First-principles data

| Crystal | Symmetry | System | Method | Volume [Å³/atom] | lab value |
|---|---|---|---|---|---|
| trigonal W2V2STe7 | P3m1 | - | rev-vdW-DF2 | 24 | - |
| tetragonal MgPtAu6 | I4/mmm | - | DFT (r2SCAN) | 17 | - |
| tetragonal Ag7Pd2 | I4/mmm | - | DFT (PBEsol) | 16 | - |
| orthorhombic ZrAuSb | Pnma | - | hybrid DFT (HSE06) | 21 | - |
| LiCu2SbSe4 | I-42m | - | SCAN+rVV10 | 23 | - |
| monoclinic Cu2Ni3Sn2 | Cm | - | DFT (r2SCAN) | 15 | - |
| ferroelectric LiTaO3 | - | - | DFT (PBEsol) | 11 | volume = 10.56 Å³/atom (diffraction) |
| rhombohedral Fe2IrB3 | R32 | - | PET-OMat-S (machine-learned potential) | 9 | - |
| tetragonal Ti4N3 | I4/mmm | at 2.5 GPa | DFT (r2SCAN) | 11 | - |
| C2H6Cd | P21/c | - | rVV10 | 10 | - |
| monoclinic BiSb3S6 | C2/c | - | DFT (PBEsol) | 23 | - |
| PbCdSn2Te4 | I4/mmm | - | AM05 | 31 | - |